Calculations on TiSnBa2O6 (Amm2) with PBEsol yield a lattice constant a of 8.060 Å, a lattice constant b of 5.790 Å, a lattice constant c of 5.815 Å, a density of 6.574 g/cm³, a mean distance to the nearest neighbour of 2.125 Å and a shortest distance from Ba to its first shell of neighbours of 2.815 Å.
With r2SCAN+D3(BJ), we obtain for Ga4SeTe5 (Cm) (at 4 GPa) a lattice constant a of 14.93 Å, a lattice constant b of 3.845 Å, a lattice constant c of 8.597 Å, a density of 6.738 g/cm³, a mean distance to the nearest neighbour of 2.656 Å and a mean distance from the Ga site to its 5 nearest neighbours of 2.727 Å.
With PBE, we obtain for Li6In5Ga (P3m1) a lattice constant a of 4.817 Å, a lattice constant c of 11.73 Å, a density of 4.831 g/cm³ and a mean distance to the nearest neighbour of 2.878 Å.
Experimentally, GaAs (F-43m) has a = 5.653 Å (zincblende, 300 K) and a density of 5.317 g/cm³ (zincblende). With PBE, we obtain for zinc-blende GaAs a lattice constant a of 5.769 Å, a density of 5.005 g/cm³, a mean distance to the nearest neighbour of 2.498 Å and a shortest distance from Ga to another atom of 2.498 Å.
With PBEsol, we obtain for Ni2PtPdCo2 (P3m1) (-0.8% uniaxial strain along [0001]) a lattice constant a of 2.612 Å, a lattice constant c of 12.32 Å, a density of 12.25 g/cm³, a mean distance to the nearest neighbour of 2.472 Å, a shortest distance from Pt to its first shell of neighbours of 2.612 Å and a longest distance from Pt to its first shell of neighbours of 2.639 Å.
With LDA, we obtain for PdRb2Te2 (Immm) (-1.5% biaxial strain in the (001) plane) a lattice constant a of 3.906 Å, a lattice constant b of 7.716 Å, a lattice constant c of 10.54 Å, a density of 5.570 g/cm³, a mean distance to the nearest neighbour of 2.988 Å and a shortest distance from Pd to its first shell of neighbours of 2.598 Å.
Calculations on an ultrathin sheet of Pt3SnS2Se6 (-0.8% uniaxial strain along a shortest lattice vector) with PBE yield a lattice constant a of 3.698 Å, a lattice constant b of 12.90 Å, a mean distance to the nearest neighbour of 2.489 Å, a height between the outermost atoms of 3.113 Å, a shortest distance from Se to its first shell of neighbours of 2.524 Å and a longest distance from Se to its first shell of neighbours of 2.729 Å.
Calculations on Sr2In3MnO8 (P21) with PBE+U yield a lattice constant a of 5.747 Å, a lattice constant b of 9.548 Å, a lattice constant c of 7.847 Å and a β of the conventional cell of 92.60 °.
Calculations on CrFeKF6 (Imma) with PBE+U yield a lattice constant a of 7.226 Å, a lattice constant b of 7.506 Å and a lattice constant c of 10.60 Å.
Calculations on Sr2CoSbO6 (C2/m) with PBE+U yield a lattice constant a of 9.615 Å, a lattice constant b of 5.720 Å, a lattice constant c of 5.763 Å and a β of the conventional cell of 126.2 °.
Calculations on AlGaTa2 (Pmmm) (-1.5% biaxial strain in the (001) plane) with PBEsol yield a lattice constant a of 2.767 Å, a lattice constant b of 4.071 Å, a lattice constant c of 5.655 Å, a density of 11.96 g/cm³, a mean distance to the nearest neighbour of 2.767 Å and a shortest distance from Al to its first shell of neighbours of 2.767 Å.
Calculations on Ti2ZrBa3O9 (P4mm) with PBEsol yield a lattice constant a of 4.053 Å, a lattice constant c of 12.13 Å, a density of 6.188 g/cm³, a mean distance to the nearest neighbour of 2.145 Å, a shortest distance from O to its first shell of neighbours of 1.871 Å and a longest distance from O to its first shell of neighbours of 2.068 Å.
With PBEsol, we obtain for NiCo2Ru2Si10 (Cm) a lattice constant a of 11.79 Å, a lattice constant b of 5.795 Å, a lattice constant c of 8.340 Å, a density of 5.414 g/cm³, a mean distance to the nearest neighbour of 2.317 Å and a β of the conventional cell of 134.8 °.
With PBE, we obtain for Mg3Zn2O5 (R-3m) (+3% uniaxial strain along [0001]) a lattice constant a of 3.013 Å, a lattice constant c of 38.21 Å, a density of 4.705 g/cm³, a mean distance to the nearest neighbour of 2.147 Å, a shortest distance from Mg to its first shell of neighbours of 2.128 Å and a longest distance from Mg to its first shell of neighbours of 2.147 Å.
With PBE, we obtain for TaVN2 (P-6) (-0.75% uniaxial strain along [0001]) a lattice constant a of 5.099 Å, a lattice constant c of 5.553 Å, a density of 10.35 g/cm³, a mean distance to the nearest neighbour of 2.047 Å, a shortest distance from N to its first shell of neighbours of 2.025 Å and a longest distance from N to its first shell of neighbours of 2.122 Å.
In experiments on WZnSr2O6 (Fm-3m) at ambient pressure, a = 7.956 Å (diffraction). Calculations on cubic double perovskite WZnSr2O6 (at 8 GPa) with PBE yield a lattice constant a of 7.904 Å, a density of 7.000 g/cm³, a mean distance to the nearest neighbour of 2.103 Å, a shortest distance from O to its first shell of neighbours of 1.914 Å, a longest distance from O to its first shell of neighbours of 2.038 Å and a change in volume of -5.057 %.
Measurements on InN (hexagonal, P63mc) find a density of 6.88 g/cm³ (298 K). With r2SCAN, we obtain for rock-salt InN (Fm-3m) a lattice constant a of 4.662 Å, a density of 8.443 g/cm³ and a mean distance to the nearest neighbour of 2.331 Å.
Calculations on an ultrathin sheet of WSeTe (+6% uniaxial strain along a shortest lattice vector) with PBE yield a lattice constant a of 3.563 Å, a lattice constant b of 6.180 Å, a mean distance to the nearest neighbour of 2.646 Å, a height between the outermost atoms of 3.721 Å, a shortest distance from Te to its first shell of neighbours of 2.838 Å and a longest distance from Te to its first shell of neighbours of 2.860 Å.
Calculations on Er2Ta3Mn5B5 (Pmmn) with PBE yield a lattice constant a of 3.140 Å, a lattice constant b of 18.29 Å and a lattice constant c of 6.304 Å.
With PBEsol, we obtain for CuCoFeCr (F-43m) a lattice constant a of 5.680 Å.
With PBE, we obtain for WNb (Cmmm) (at 12 GPa) a lattice constant a of 3.180 Å, a lattice constant b of 4.485 Å, a lattice constant c of 4.533 Å, a density of 14.22 g/cm³, a mean distance to the nearest neighbour of 2.749 Å and a shortest distance from W to another atom of 2.749 Å.
With PBE+U, we obtain for NiTb2O4 (Cmce) a lattice constant a of 5.319 Å, a lattice constant b of 11.66 Å and a lattice constant c of 5.641 Å.
With PBE, we obtain for Rb3Na2Br5 (I4/mmm) (+3% biaxial strain in the (001) plane) a lattice constant a of 4.916 Å, a lattice constant c of 32.79 Å, a density of 2.941 g/cm³, a mean distance to the nearest neighbour of 3.189 Å, a shortest distance from Rb to its first shell of neighbours of 3.272 Å and a longest distance from Rb to its first shell of neighbours of 3.554 Å.
With PBEsol, we obtain for MgZn3S4 (Pm-3m) (at 7.5 GPa) a lattice constant a of 4.947 Å, a density of 4.784 g/cm³, a mean distance to the nearest neighbour of 2.473 Å, a shortest distance from S to its first shell of neighbours of 2.473 Å, a longest distance from S to its first shell of neighbours of 2.473 Å and a change in volume of -6.672 %.
With PBEsol, we obtain for Ga2AlN3 (P3m1) (-0.75% biaxial strain in the (0001) plane) a lattice constant a of 3.135 Å, a lattice constant c of 15.43 Å, a density of 5.274 g/cm³, a mean distance to the nearest neighbour of 1.914 Å, a shortest distance from Al to its first shell of neighbours of 1.895 Å and a longest distance from Al to its first shell of neighbours of 1.905 Å.
With PBEsol, we obtain for TaGeSi (P3212) (+1% biaxial strain in the (11-20) plane) a lattice constant a of 4.884 Å, a lattice constant c of 6.712 Å, a density of 10.20 g/cm³, a mean distance to the nearest neighbour of 2.629 Å, a shortest distance from Ta to its first shell of neighbours of 2.646 Å and a longest distance from Ta to its first shell of neighbours of 2.885 Å.
In the lab, PtCrSi (Pnma) shows a = 6.164, b = 3.808, c = 7.267 Å (powder XRD, on the paper's own axes). Calculations on PtCrSi (Pnma) with PBE yield a lattice constant a of 6.206 Å, a lattice constant b of 3.801 Å and a lattice constant c of 7.397 Å.
With r2SCAN, we obtain for NiNaKF4 (Fmm2) (-0.5% biaxial strain in the (001) plane) a lattice constant a of 5.545 Å, a lattice constant b of 5.549 Å, a lattice constant c of 12.44 Å, a density of 3.414 g/cm³, a mean distance to the nearest neighbour of 2.107 Å and a shortest distance from K to its first shell of neighbours of 2.446 Å.
Calculations on SnSi4Ge5 (R3m) with PBE yield a lattice constant a of 4.041 Å, a lattice constant c of 49.74 Å, a density of 4.207 g/cm³ and a mean distance to the nearest neighbour of 2.450 Å.
With PBE+D3(BJ), we obtain for AlB2N2P (Cm) (-1% uniaxial strain along [001]) a lattice constant a of 10.83 Å, a lattice constant b of 2.904 Å, a lattice constant c of 4.799 Å, a density of 2.392 g/cm³, a mean distance to the nearest neighbour of 1.591 Å and a shortest distance from Al to its first shell of neighbours of 1.791 Å.
Calculations on Co3Ho3Ge4 (I-43d) with PBE yield a lattice constant a of 9.017 Å.
Calculations on GaB5P6 (Cm) (+0.75% biaxial strain in the (001) plane) with PBE yield a lattice constant a of 17.47 Å, a lattice constant b of 3.314 Å, a lattice constant c of 5.488 Å, a density of 3.237 g/cm³, a mean distance to the nearest neighbour of 2.006 Å and a shortest distance from P to its first shell of neighbours of 1.935 Å.